DFT results

Zn$_{2}$STe (#160) was studied in PBE, where its hole mass (harmonic mean over directions) equals 0.212 m_e. PbNbCSn (#156) (external pressure of 3 GPa) was studied in PET-MAD-S 1.6 (machine-learned potential), where its volume equals 20.4 Å³/atom. rock-salt GaN (#225) was studied in PBE, where its volume equals 9.7 Å³/atom. Experiment gives GaN (P63mc) a volume of 11.52 Å³/atom (diffraction). zinc-blende AlAs was studied in PBE+D3(BJ), where its shear modulus (Hill average) equals 41.26 GPa, its Young's modulus (Hill average) equals 104.0 GPa, its energy relative to the Pa-3 structure equals -124.4 meV/atom, its Poisson's ratio (Hill average) equals 0.261 and its Vickers hardness (empirical estimate) equals 6.231 GPa. Experimentally, it has a shear modulus of 44 GPa, a Young's modulus of 116 GPa, a Poisson's ratio of 0.27 and a microindentation hardness of 500 kgf/mm² (sphalerite, 50 g load).